At the r²SCAN level, La2Hf2O5Se2 (I4/mmm) (-0.75% biaxial strain in the (001) plane) shows an electron effective mass of 0.58 m_e.
According to PET-OMat-S (machine-learned potential), Ru2N (I41/amd) has a volume of 11.5 Å³/atom.
According to MACE-MPA-0 (machine-learned potential), VFe8 (I4/mmm) (+1.5% biaxial strain in the (001) plane, other dimensions held) has an energy relative to the unstrained cell of 7.373 meV/atom and a mean in-plane stress, positive in tension of 6.383 GPa.
According to MS-PBEl, LaFeIrGa2 (I-4m2, tetragonal) (at the lattice parameters of LaFeIrSi2) has a density of states within about 0.2 eV of the Fermi level of 0.627 states/eV per atom, a spin polarisation near the Fermi level of -22.01 % and a largest spin moment on one atom of 1.990 μB.
At the PBEsol level, TiTa5Ge3 (R3, rhombohedral) (-0.8% (0001) biaxial strain) shows a density of states within about 0.2 eV of the Fermi level of 0.501 states/eV per atom, an energy relative to the unstrained cell of 0.992 meV/atom and a mean in-plane stress, positive in tension of -0.994 GPa.
At the vdW-DF-cx level, LaRuSbO6 (P312, trigonal) shows a magnetic moment of 0.22 μB/atom.
At the LDA level, Pd2Zn3 (P-3m1, trigonal) shows a density of states within about 0.2 eV of the Fermi level of 0.357 states/eV per atom.
According to SCAN0, C6H4BrNO (P2_1/c, monoclinic) (at 2 GPa) has a calculated smallest direct gap of 4.953 eV.
At the PBEsol level, Ru3CoCu6Al2 (Cm, monoclinic) shows a density of states within about 0.4 eV of the Fermi level of 0.701 states/eV per atom, a spin polarisation near the Fermi level of -21.18 % and a largest spin moment on one atom of 1.581 μB.
At the PBEsol level, EuCu4Sn2 (I4/mcm, tetragonal) shows a formation energy of -0.28 eV/atom.
According to r²SCAN, AgAu5Sn4Sb4 (P-1, triclinic) (at 1 GPa) has a lattice constant a of 6.792 Å, a lattice constant b of 6.802 Å, a lattice constant c of 8.471 Å, a density of 10.09 g/cm³, a mean distance to the nearest neighbour of 2.748 Å and a shortest distance from Sb to its first shell of neighbours of 2.706 Å.
According to r2SCAN+D3(BJ), H4Hg2As2BrCl (Pmm2, orthorhombic) has a volume of 21.0 Å³/atom.
According to PBEsol, KBaP (F-43m, cubic) (-2.4% (110) biaxial strain) has an electron effective mass of 0.26 m_e.
According to SCAN+rVV10, BaAsO3 (Fm-3m) has an electron effective mass of 0.24 m_e.
According to r²SCAN, infinite-layer LaNiO2 (at 5 GPa) has a volume of 12.8 Å³/atom.
According to optB88-vdW, TiWPtSi3 (Amm2, orthorhombic) (remark: doubtful: it includes the strain energy of another functional's geometry) has a formation energy of -0.21 eV/atom.
At the r2SCAN+rVV10 level, BScN2 (P-3m1, trigonal) shows a density of 2.909 g/cm³, a mean distance to the nearest neighbour of 1.507 Å, a lattice constant a of 3.983 Å, a lattice constant c of 6.964 Å and a mean distance from the B site to its 5 nearest neighbours of 1.953 Å.
According to LDA, delafossite CuInO2 has a volume of 13.4 Å³/atom. In the lab, it shows a volume of 13.60 Å³/atom (diffraction).
According to r2SCAN+D3(BJ), LiO2Br (P42/ncm) (-1.2% biaxial strain in the (001) plane) has an energy relative to the unstrained cell of 0.779 meV/atom and a mean in-plane stress, positive in tension of -0.640 GPa.
According to PBEsol, Ba2SnZr3O9 (P4/mmm, tetragonal) has a volume of 14.5 Å³/atom.
At the PET-MAD-S 1.6 (machine-learned potential) level, Y4BSeS2 (Imma, orthorhombic) (Imma configuration, 46% heteroatomic pairs) shows a volume of 21.9 Å³/atom.
At the r²SCAN level, Y4Ni4Ga (C2/m, monoclinic) shows a formation energy of -0.48 eV/atom.
At the PBEsol level, Nb3Cr8Zn (P3m1, trigonal) shows a density of 7.976 g/cm³, a mean distance to the nearest neighbour of 2.519 Å, a lattice constant a of 4.827 Å, a lattice constant c of 7.841 Å and a mean distance from the Cr site to its first shell of neighbours of 2.606 Å.
According to r²SCAN, RePd5 (Cmmm, orthorhombic) (-1.2% (001) biaxial strain) has a density of states within about 0.2 eV of the Fermi level of 0.883 states/eV per atom, an energy relative to the unstrained cell of 3.976 meV/atom and a mean in-plane stress, positive in tension of -3.693 GPa.